tetragonal LiMnPO₄ (lithium manganese phosphate) [I4̄] / PBEsol / crystallographic density D_x: 2.999 g/cc / mean distance to the closest neighbouring atom: 1.684 angstrom / unit-cell edge length a: 4.829 angstrom / cell parameter along the c axis: 7.448 angstrom / ⟨d⟩ from the Mn site to its 4 NNs: 2.038 angstrom; vs experiment: LiMnPO4 (lithiophilite, Pnma): density = 3.5 g/cm³
orthorhombic SbVTe₄ [Pmn2₁], biaxially strained by -3% in the (001) plane / PBE+D3(BJ) / mean density of states in a window of roughly ±0.4 eV centred on E_F: 0.674 states/eV per atom
orthorhombic Na₄Mg₂SeS₃ [Fmm2], [010] axis strained uniaxially by +1.5% / PBEsol / E(ε) − E(0): 0.603 meV per atom / uniaxial stress σ (positive in tension): 0.608 GPa
tetragonal GaBP₂ [P4̄m2], biaxially strained by -2% in the (001) plane / PET-MAD-S 1.6 (machine-learned potential) / E(ε) − E(0): 9.143 meV per atom / direction-averaged in-plane stress σ_ip (positive for tension): -4.829 GPa
orthorhombic YScO₃ (yttrium scandate) [Imma] / r2SCAN / heat of formation: -3.83 eV per atom
hexagonal TiGe [P6₃/mmc] / PBE (remark: without LO-TO splitting) / highest optical phonon frequency at Γ: 317 cm⁻¹
MoS₂ (molybdenum disulfide), 2D sheet, -1.6% in-plane uniaxial strain perpendicular to the shortest lattice vector / PBE / calculated minimum direct band gap: 1.736 eV
rhombohedral NbCu [R3̄m] / SevenNet-l3i5 (machine-learned potential) / elastic stiffness coefficient c11: 133.1 GPa / elastic stiffness coefficient c12: 124.6 GPa / elastic stiffness coefficient c13: 56.57 GPa / elastic stiffness coefficient c33: 295.6 GPa / elastic stiffness coefficient c44: 47.10 GPa
hexagonal InN (indium nitride) [P6̄m2] / PBEsol / mean density of states in a window of roughly ±0.2 eV centred on E_F: 0.163 states/eV per atom / average Fermi velocity: 4.068 10⁵ m/s / total energy per atom referenced to the wurtzite (B4) structure: 540.8 meV per atom
orthorhombic TaW₃S₈ [Pmm2], biaxially strained by -3% in the (010) plane / r2SCAN / mean density of states in a window of roughly ±0.4 eV centred on E_F: 0.256 states/eV per atom
monoclinic YSc₆InN₈ [C2/m], at a pressure of 9 GPa / PBE / longest center-to-vertex distance in the Sc coordination polyhedron: 2.296 angstrom / ΔV/V: -4.307 %
tetragonal MgNb₂Se₆ [P4₂/mnm] / SevenNet-0 (machine-learned potential) / heat of formation: -0.67 eV per atom
tetragonal Ba₂FeTaO₆ (barium iron tantalate) [P4/mmm] / PET-OMat-S (machine-learned potential) (remark: not the ground state) / lowest Γ-point phonon frequency excluding acoustic modes (imaginary reported as negative): 59.74 cm⁻¹
triclinic Li₂ZnTiH₈ [P1̄] / PBE0 / calculated E_gap: 3.13 eV
tetragonal ScTaO₄ (scandium tantalate) [P4̄m2], at a pressure of 5 GPa / PBEsol / unit-cell edge length a: 3.465 angstrom / cell parameter along the c axis: 5.083 angstrom / crystallographic density D_x: 7.888 g/cc / mean distance to the closest neighbouring atom: 2.011 angstrom / minimum first-shell coordination distance d_min of Ta: 1.977 angstrom / longest center-to-vertex distance in the Ta coordination polyhedron: 1.977 angstrom
orthorhombic BC₂N [P222₁], (010) biaxial strain, ε_∥ = -2.4%, ε_⊥ = 0 / GW (G₀W₀@PBEsol) / calculated minimum direct band gap: 3.561 eV
Ti2CN [P-3m1], +2.25% uniaxial strain along [0001] / PBE / mean lateral strain ε_lat: -0.363 %
cubic cadmium fluoride / GW (G₀W₀@PBE) / calculated E_gap: 5.59 eV; vs experiment: band gap = 8.0 eV (approximate value)
WMoTe4, sheet, +1.6% biaxial strain in its plane / PET-OMat-S (machine-learned potential) / lowest Γ-point phonon frequency excluding acoustic modes (imaginary reported as negative): 70.35 cm⁻¹
AlB2-type NbB2 [P6/mmm] / optB86b-vdW / lowest Γ-point phonon frequency excluding acoustic modes (imaginary reported as negative): 420.4 cm⁻¹
hexagonal LiBaAs [P6̄m2], biaxially strained by -1.2% in the (0001) plane / GW (G₀W₀@PBEsol) / calculated minimum direct band gap: 1.058 eV
tetragonal ordered Hf₀.₅Zr₀.₅O₂ [I4₁/a] / PBEsol (remark: doubtful: it includes the strain energy of another functional's geometry) / heat of formation: -3.58 eV per atom
SiSn [Cm] / PBEsol / mean density of states in a window of roughly ±0.2 eV centred on E_F: 0.074 states/eV per atom
SnTeO4 [Pnma] / AM05 / calculated E_gap: 1.47 eV
tetragonal Rb₂HgF₄ [I4/mmm], at a pressure of 2 GPa / PBEsol / harmonic average of the effective mass of holes over crystal directions: 0.801 m0
cubic Cs₄CdPb₃Br₁₂ [Im3̄m], biaxially strained by +1.2% in the (001) plane / PET-OMat-S+D3(BJ) (machine-learned potential) / E(ε) − E(0): 1.831 meV per atom / direction-averaged in-plane stress σ_ip (positive for tension): 0.598 GPa
hexagonal VN (vanadium nitride) [P6₃/mmc], biaxially strained by +0.5% in the (0001) plane / PBEsol / atomic volume: 8.4 Å³/atom; vs experiment: unstrained VN (Fm-3m): volume = 8.82 Å³/atom (293 K, diffraction)
orthorhombic Ga₅N₂As₃ [Imm2] / r2SCAN / heat of formation: -0.30 eV per atom
delta-WN [P-6m2], -0.5% biaxial strain in the (11-20) plane / CHGNet 0.3.0 (machine-learned potential) / lowest Γ-point phonon frequency excluding acoustic modes (imaginary reported as negative): 211.5 cm⁻¹
trigonal ordered In₀.₇₅Al₀.₂₅P [P3m1] / GFN1-xTB (tight binding) / atomic volume: 25.2 Å³/atom
WMoN2 [P-3m1], at 4 GPa / AM05 / atomic volume: 9.7 Å³/atom
Zn2SSe [P3m1], +0.75% biaxial strain in the (0001) plane / LDA (remark: without LO-TO splitting) / highest optical phonon frequency at Γ: 311 cm⁻¹